According to LDA, beta-zirconium monosilicide ((010) biaxial strain, ε = -1.5%) has a density of states N(E) averaged over approximately E_F ± 0.2 eV of 0.259 states/eV per atom, a strain energy of 8.858 meV per atom and a direction-averaged in-plane stress σ_ip (positive for tension) of -5.851 GPa. At the PBEsol level, Ru2MoGe2Si4 (Cm, #8) shows a density of states N(E) averaged over approximately E_F ± 0.2 eV of 0.372 states/eV per atom. At the PBEsol level, CaAl2 (I4/mmm) shows a density of states N(E) averaged over approximately E_F ± 0.2 eV of 0.462 states/eV per atom, a G_VRH of 17.37 GPa, an aggregate Young's modulus Y (VRH) of 45.97 GPa, a second-order elastic constant C11 of 55.70 GPa, a second-order elastic constant C12 of 28.28 GPa and a second-order elastic constant C13 of 49.83 GPa. As measured, CaAl2 (Fd-3m) has a Young's modulus of 85.5 GPa (nanoindentation). At the PBE level, MnFe3B4 (Pm) shows a density of states N(E) averaged over approximately E_F ± 0.2 eV of 0.615 states/eV per atom, a spin polarisation in the vicinity of the Fermi level of -65.58 % and a maximum atom-resolved spin moment of 1.731 μB. At the WC level, Sr2MnS4 (I4/mmm, #139) ((001) biaxial strain, ε = +3.6%) shows a density of states N(E) averaged over approximately E_F ± 0.2 eV of 0.523 states/eV per atom, a spin polarisation in the vicinity of the Fermi level of 17.17 % and a maximum atom-resolved spin moment of 3.103 μB. At the PBE level, MoNbAl6 (C2/m, #12) shows a density of states N(E) averaged over approximately E_F ± 0.2 eV of 0.410 states/eV per atom. At the PBEsol level, Mn3ZnN (Pm-3m, #221) ((001) biaxial strain, ε = -1%) shows a density of states N(E) averaged over approximately E_F ± 0.2 eV of 0.776 states/eV per atom, a spin polarisation in the vicinity of the Fermi level of -15.74 %, a maximum atom-resolved spin moment of 1.159 μB, a strain energy of 4.111 meV per atom and a direction-averaged in-plane stress σ_ip (positive for tension) of -5.813 GPa. Measurements on unstrained Mn3ZnN (cubic, Pm-3m) find an ordered moment of 0.617 μB (for Mn, 4.2 K, Mn I site). At the PBEsol level, Na2InAlCl6 (P4/mmm, #123) shows a density of states N(E) averaged over approximately E_F ± 0.2 eV of 0.151 states/eV per atom. According to r2SCAN, FeNbSe4 (P-6m2, #187) (uniaxial strain ∥ [11-20]: +1.5%) has a density of states N(E) averaged over approximately E_F ± 0.2 eV of 0.605 states/eV per atom, a spin polarisation in the vicinity of the Fermi level of 7.41 % and a maximum atom-resolved spin moment of 2.509 μB. At the PBE+D3(BJ) level, CuIn (P4/mmm) (started as P4/mmm) shows a density of states N(E) averaged over approximately E_F ± 0.2 eV of 0.369 states/eV per atom and a Fermi-surface average of v_F of 11.04 10⁵ m/s. According to PBE, TaNbN (Cm, #8) ((001) biaxial strain, ε = +4.5%) has a density of states N(E) averaged over approximately E_F ± 0.2 eV of 0.413 states/eV per atom. At the r2SCAN level, NiCoAl2 (P4/mmm) shows a density of states N(E) averaged over approximately E_F ± 0.2 eV of 0.546 states/eV per atom and a Fermi-surface average of v_F of 3.646 10⁵ m/s.